Computed values

Q: What does r²SCAN give for La$_2$PSe (P4/mmm) (on the lattice of La2AsSe)?
A: The ab-plane electron-phonon resistivity at 300 K is 21.67 μΩ-cm, the phonon-limited resistivity along the c axis at 300 K is 21.65 μΩ-cm, the dimensionless electron–phonon coupling λ$_{el}$-ph is 0.262 and the electron mean free path at 300 K is 9.642 nm.

Task: estimate the r²SCAN result for trititanium aluminide (I4/mmm) (on the lattice of Ti3In).
Answer: ab-plane electron-phonon resistivity at 300 K 43.73 μΩ-cm, phonon-limited resistivity along the c axis at 300 K 118.0 μΩ-cm, dimensionless electron–phonon coupling λ$_{el}$-ph 0.442 and electron mean free path at 300 K 3.071 nm
Experimentally, unstrained Ti3Al (P63/mmc) has a resistivity of 118 μΩ cm (295 K).

Q: What does r²SCAN give for alpha-yttrium trialuminide?
A: The ab-plane electron-phonon resistivity at 300 K is 23.20 μΩ-cm, the phonon-limited resistivity along the c axis at 300 K is 9.523 μΩ-cm, the dimensionless electron–phonon coupling λ$_{el}$-ph is 0.268 and the electron mean free path at 300 K is 12.29 nm.

Q: What does GGA-PBEsol give for SrCuSi (P63/mmc)?
A: The ab-plane electron-phonon resistivity at 300 K is 15.58 μΩ-cm, the phonon-limited resistivity along the c axis at 300 K is 348.4 μΩ-cm, the dimensionless electron–phonon coupling λ$_{el}$-ph is 0.390 and the electron mean free path at 300 K is 6.558 nm.